DFT results

Experiment gives SiC (phase not stated) a cohesive energy of 295 kcal/mol. Experiment gives SiC (α, P63mc) a density of 3.15 g/cm³ (single crystal, whisker). Calculations on SiC [P6<sub>3</sub>] with r²SCAN yield a crystallographic density D<sub>x</sub> of 3.18 g cm⁻³, a decomposition energy (negative if stable) of 38 meV atom⁻¹ and a crystal binding energy relative to isolated atoms of 6.40 eV atom⁻¹.
Calculations on the (103) surface of MgCd2ZnS4 [I-4] with r2SCAN+rVV10 yield a surface energy σ of 0.81 J/m².
Calculations on a (301)-oriented surface of SiTe<sub>2</sub> [I4<sub>1</sub>/a] with r2SCAN+rVV10 (remark: perhaps lowered by a distortion) yield a surface energy σ of 0.27 J/m².
Calculations on Li<sub>3</sub>MgBeAl<sub>7</sub>Sb<sub>4</sub>Te<sub>8</sub> [P1] with the study of doping limits (r2SCAN+rVV10, against HSE06's band edges) yield an n-type Fermi-level limit below E<sub>C</sub> of 0.94 eV, a p-type doping limit relative to the valence band maximum of 0.64 eV and a lesser of the p-type doping limit above E<sub>V</sub> and the n-type doping limit below E<sub>C</sub> of 0.64 eV.
Calculations on Ca<sub>3</sub>Y<sub>2</sub>SiS<sub>4</sub> [C2/m] with r²SCAN yield a ΔH<sub>f</sub> of -2.01 eV atom⁻¹.
With HSE, we obtain for ZrSn<sub>2</sub>O<sub>4</sub> [P2<sub>1</sub>/c] a calculated direct gap E<sub>g</sub>^dir of 2.99 eV, a calculated band gap including spin-orbit coupling of 2.76 eV, a crystallographic density D<sub>x</sub> of 5.35 g cm⁻³ and a decomposition energy (negative if stable) of 55 meV atom⁻¹.
Calculations on a (11-1)-oriented surface of Ag<sub>3</sub>As<sub>2</sub>O<sub>7</sub> [P2<sub>1</sub>/c] with r²SCAN yield a surface energy σ of 0.38 J/m².
With r²SCAN, we obtain for a (100)-oriented surface of G-phase Ti<sub>6</sub>Co<sub>7</sub>Al<sub>16</sub> a surface energy σ of 2.19 J/m².
With r²SCAN, we obtain for a (11-1)-oriented surface of Li<sub>4</sub>MgGa<sub>2</sub>SnO<sub>8</sub> [C2/m] (remark: may be polar) a surface energy σ of 1.12 J/m².
Calculations on OsSeS [P2<sub>1</sub>3] with QSGW with the vertex yield an E<sub>g</sub> (QSGW with vertex corrections) of 0.72 eV and a minimum direct band gap from QSGW with vertex corrections of 1.06 eV.
Calculations on ZrPb2 [I4/mcm] with r²SCAN yield a crystallographic density D<sub>x</sub> of 9.90 g cm⁻³, a decomposition energy (negative if stable) of 69 meV atom⁻¹, a crystal binding energy relative to isolated atoms of 3.93 eV atom⁻¹ and a N(E<sub>F</sub>) of 0.38 per eV per atom.
With r2SCAN+rVV10, we obtain for NiTiF<sub>8</sub> [Pnma] a crystallographic density D<sub>x</sub> of 3.76 g cm⁻³, a decomposition energy (negative if stable) of 1 meV atom⁻¹ and a crystal binding energy relative to isolated atoms of 4.32 eV atom⁻¹.
Calculations on Li<sub>6</sub>MgHfO<sub>6</sub> [R3] with HSE yield a calculated direct gap E<sub>g</sub>^dir of 6.85 eV and a calculated band gap including spin-orbit coupling of 6.83 eV.
Calculations on a (100)-oriented surface of AgMg<sub>8</sub>Cd<sub>7</sub>Te<sub>16</sub> [P1] (slab: large) with the study of adsorption in BEEF-vdW (on RPBE's structures) yield a BEEF-vdW error estimate for E<sub>ads</sub>(Cl) of 0.19 eV.
As measured, CuGaO2 (R-3m) has a band gap of 2.55 eV (powder, optical absorption). As measured, CuGaO2 (Pna21) has an optical gap of 1.47 eV (at an unstated temperature, by diffuse reflectance, on a powder). With HSE, we obtain for delafossite CuGaO<sub>2</sub> [R-3m] a calculated direct gap E<sub>g</sub>^dir of 3.82 eV and a calculated band gap including spin-orbit coupling of 2.45 eV.
Calculations on the (01-11) surface of LuCdAsSe [P3m1] with r2SCAN+rVV10 (remark: may be polar) yield a surface energy σ of 0.73 J/m².
With r²SCAN, we obtain for the (-122) surface of ScAlGe3O9 [P-1] a surface energy σ of 1.38 J/m².
With r2SCAN+rVV10, we obtain for Li<sub>2</sub>Cr<sub>2</sub>O<sub>7</sub> [C2/m] a ΔH<sub>f</sub> of -1.94 eV atom⁻¹.
With r²SCAN, we obtain for MgZn<sub>2</sub>In<sub>3</sub>Al<sub>4</sub>SnSbN<sub>12</sub> [P1] a shear modulus of 82 GPa and a Young's modulus of elasticity of 210 GPa.
With r2SCAN+rVV10, we obtain for AuPO3 [Pmma] a ΔH<sub>f</sub> of -1.42 eV atom⁻¹.
Calculations on La<sub>4</sub>Ir<sub>11</sub> [P-3m1] with r²SCAN yield a shear modulus of 56 GPa and a Young's modulus of elasticity of 154 GPa.
Calculations on CsPtCu<sub>5</sub>P<sub>2</sub> [P4/mmm] with GGA-PBEsol yield a shear modulus of 26 GPa and a Young's modulus of elasticity of 66 GPa.
Calculations on a (10-14)-oriented surface of Ba<sub>3</sub>SnSi<sub>3</sub>Se [R3c] with r2SCAN+rVV10 yield a surface energy σ of 0.50 J/m².
With r2SCAN+U, we obtain for Ca<sub>4</sub>NiHf<sub>3</sub>O<sub>12</sub> [P-1] a volume of 12.0 Å^3/atom.
With r2SCAN+rVV10, we obtain for a (001)-oriented surface of Ga<sub>7</sub>P<sub>7</sub>H<sub>3</sub>Cl<sub>3</sub> [C2/m] a depth of the valence band maximum below the vacuum level in semilocal DFT of 7.37 eV and an electron affinity (semilocal DFT) of 5.38 eV.
Calculations on ScGeSe<sub>3</sub> [R-3] with r2SCAN+rVV10 yield a compression modulus of 32 GPa.
Calculations on RbGa<sub>3</sub>O<sub>5</sub> [R-3c] with r²SCAN yield a calculated energy gap of 3.52 eV.
Calculations on Rb<sub>2</sub>Cu<sub>2</sub>TeS [Pmmn] with HSE yield a calculated direct gap E<sub>g</sub>^dir of 2.55 eV.
With r²SCAN, we obtain for a (210)-oriented surface of B2 MgAg a surface energy σ of 1.08 J/m².
With r2SCAN+rVV10, we obtain for YCuS2 [Pnma] a crystallographic density D<sub>x</sub> of 4.39 g cm⁻³, a decomposition energy (negative if stable) of 19 meV atom⁻¹ and a crystal binding energy relative to isolated atoms of 5.27 eV atom⁻¹.
Calculations on ZnMoN2 [P63mc] with HSE yield a calculated direct gap E<sub>g</sub>^dir of 2.04 eV and a calculated band gap including spin-orbit coupling of 0.53 eV.
With r²SCAN, we obtain for Er<sub>4</sub>Ir<sub>7</sub>Ge<sub>6</sub> [Im-3m] a shear modulus of 109 GPa and a Young's modulus of elasticity of 271 GPa.